Computed values

Crystal; Symmetry; System; experiment; Method; Remark; Result
BaSr3N2Br2; Pm; -; -; PET-OMAD-S (machine-learned potential); -; formation energy -1.39 eV per atom
LiH (lithium hydride); Fm-3m; -; highest zone-centre phonon 590.4 cm⁻¹ (zone-centre TO phonon); DFT-LDA; without LO-TO splitting; highest zone-center phonon frequency 649 cm⁻¹
LaOs2Si2; I4/mmm; on the lattice of LaCo2Si2; -; DFT (PBEsol); -; density of states within about 0.2 eV of the Fermi level 0.535 states/eV per atom
Hg3Sb2; P-3m1; -; -; PBE+D3(BJ); -; density of states within about 0.2 eV of the Fermi level 0.435 states/eV per atom
zincblende zinc selenide; F-43m; +2.4% equibiaxial strain in (001); -; DFT (PBEsol); -; "energy relative to the unstrained cell 5.773 meV/atom; mean in-plane stress, positive in tension 1.745 GPa"
ε-hafnium dihydride; -; -; -; PET-OMAD-S (machine-learned potential); without LO-TO splitting; highest zone-center phonon frequency 1359 cm⁻¹
zincblende gallium arsenide; F-43m; -; thermal conductivity 0.46 W/(cm K) (300 K); DFT (PBEsol); -; "mean lattice thermal conductivity at 300 K 36.26 W/(m K); mean lattice thermal conductivity at 300 K with a single isotope of each element 37.00 W/(m K)"
CaGe; Cmcm; -; -; DFT (PBE); -; density of states within about 0.2 eV of the Fermi level 0.424 states/eV per atom
zinc-blende GaP; F-43m; -; shear modulus 58 GPa (zincblende, isotropic polycrystal average), Young's modulus 139 GPa (polycrystal, 298 K), C11 141 GPa, C12 63 GPa (cubic, single crystal, 298 K), C44 70.47 GPa (zincblende, single crystal, 300 K, n-type, 1-8e16 cm-3); DFT (PBEsol); -; "shear modulus (Hill average) 53.17 GPa; Young's modulus (Hill average) 131.9 GPa; elastic constant C11 134.3 GPa; elastic constant C12 60.04 GPa; elastic constant C44 67.62 GPa; highest zone-centre vibration of the computed cell 359.3 cm⁻¹"
wurtzite boron phosphide; -; +3% strain applied along the [0001] axis; -; GFN1-xTB (tight binding); -; "energy relative to the unstrained cell 12.94 meV/atom; uniaxial stress, positive in tension 11.22 GPa"
α-germanium telluride; R3m; +1% equibiaxial strain in (0001); unstrained GeTe (distorted rock salt, R3m): band gap 0.6 eV; PBE0@PBE; -; calculated band gap 1.34 eV
B3 beryllium telluride; -; +2.25% equibiaxial strain in (001), other strain components zero; unstrained BeTe (F-43m): smallest direct gap 4.1 eV (298 K); HSE06@PBE; -; calculated smallest direct gap 4.378 eV
hcp scandium; P63/mmc; at p = 1.5 GPa; -; PW91; -; "density of states within about 0.2 eV of the Fermi level 1.949 states/eV per atom; mean Fermi velocity 2.342 10⁵ m/s"
rhombohedral BaTiO3; R3m; -; BaTiO3 (P4mm): band gap 3.3 eV (n-type); GW (G0W0 from PBE); -; calculated band gap 3.80 eV
CuZnO2; I-42d; -; -; AM05; doubtful: the smearing may have much effect on the result; "density of states within about 0.2 eV of the Fermi level 0.928 states/eV per atom; spin polarisation near the Fermi level -3.81 %; largest spin moment on one atom 0.094 μB"
AuCu3-type ScGa3; -; -; -; DFT (r2SCAN); -; lowest optical phonon at the zone centre (negative if imaginary) 126.7 cm⁻¹